At the r2SCAN+rVV10 level, the (100) facet of monoclinic Sr$_2$MgB$_2$O$_6$ (#12) (8.0 Å film) shows a calculated band gap of 3.86 eV. As measured, bulk Sr2MgB2O6 (C2/m) has an optical gap of 7.21 eV (single crystal, UV cut-off edge in transmission). According to r2SCAN+rVV10, the (001) facet of C49 titanium disilicide (#63) (5.3 Å film) has a density of states within about 0.2 eV of the Fermi level of 0.424 states/eV per atom. According to PET-OMat-S (machine-learned potential), cubic Fe$_2$CoRh (#225) has a bulk modulus of 172 GPa. According to PET-OMAD-S+D3(BJ) (machine-learned potential), orthorhombic Sb$_2$Se$_3$ (antimony triselenide) (#62) has a volume of 24.6 Å³ per atom. When it is measured, the volume is 27.09 Å³/atom (diffraction). At the WC level, the (001) surface of W3Mo2Si10 (Fmmm) (11.3 Å film) shows a surface energy of 2.46 J/m². According to PBE, the (100) facet of monoclinic Nb$_3$Mo$_4$ (#12) (10.1 Å film) has a work function of 4.07 eV. According to PET-MAD-S 1.6+D3(BJ) (machine-learned potential), monoclinic Bi$_4$SSe$_3$Te$_2$ (#12) has a volume of 30.2 Å³ per atom. At the PBEsol level, the (100) facet of monoclinic GaAl$_5$ (#12) (12.0 Å film) (remark: doubtful: the k-mesh, or the interpolation on it, may be too coarse) shows a surface energy of 1.05 J/m². At the PBEsol level, cadmoselite (cadmium selenide) shows a formation energy of -0.57 eV per atom. In the lab, it shows a formation enthalpy of -144.8 kJ/mol (hexagonal, 298 K). At the r2SCAN+D3(BJ) level, CuAu-type NaBi shows a density of states within about 0.4 eV of the Fermi level of 0.346 states/eV per atom. According to PBE, CsLaSi4 (C2221) has a density of states within about 0.4 eV of the Fermi level of 0.313 states/eV per atom. At the mBJ level, monoclinic GaAl$_3$N$_4$ (#6) shows a calculated widest gap near the Fermi level of 4.674 eV and a calculated gap between filled and empty levels of 4.674 eV. As measured, Al0.75Ga0.25N (alloy, wurtzite, P63mc) has a band gap of 5.25 eV (film, 300 K, deep-UV photoluminescence). At the PBE level, a (10$\bar{1}$1) slab of CaZn$_2$Sb$_2$ (about 14 Å thick, with Mg for the outermost Zn) shows an electron affinity of 3.02 eV. At the rVV10 level, PbAs2Se2Te2 (R-3m) shows a formation energy of -0.19 eV per atom. At the r2SCAN level, SnGeSi (P3m1) shows a density of states within about 0.4 eV of the Fermi level of 0.056 states/eV per atom. At the BLYP level, rhombohedral KNaTa$_2$O$_6$ (#146) shows an energy of mixing from NaTaO3 and KTaO3 in the R-3 structure of 14.67 meV/atom. At the PBE level, the (110) facet of alpha-tantalum (18.8 Å film) shows a surface energy of 2.36 J/m². When Ta (bcc, Im-3m) is measured, the mean surface energy is 2.8 J/m². At the MACE-MPA-0+D3(BJ) (machine-learned potential) level, trigonal WMoSe$_3$S (#156) shows a shear modulus (Hill average) of 35.47 GPa, a Young's modulus (Hill average) of 87.78 GPa, an energy of mixing from WMoSe4 and WMoS4 in the P-6m2 structure of 19.15 meV/atom and a Poisson's ratio (Hill average) of 0.237. According to PBEsol, the (100) facet of tetragonal Mg$_2$SnSiN$_4$ (#82) (9.4 Å film) has a mean distance to the nearest neighbour of 1.865 Å, a distance between the film's outermost nuclei of 8.605 Å and a shortest distance between two atoms of 1.728 Å. According to RPBE, the (10-10) surface of Pb3S2Se (P-3m1) (7.3 Å film) has an ionization energy of 4.96 eV. According to LAK, the (010) surface of InGa2PSb2 (Imm2) (8.6 Å film) has a calculated band gap of 0.45 eV. At the AM05 level, the (10$\bar{1}$0) facet of wurtzite cadmium telluride (16.2 Å film) shows an ionization energy of 5.29 eV. In experiments on CdTe (F-43m), the ionisation energy is 5.9 eV (sum of gap and electron affinity). According to PBE0@PBE, cubic cadmium fluoride has a calculated smallest direct gap of 6.462 eV. Measurements on it find a smallest direct gap of 8.7 eV. According to r2SCAN, the (001) facet of monoclinic MgSiO$_3$ (magnesium metasilicate) (#12) (5.6 Å film) has an ionization energy of 6.66 eV.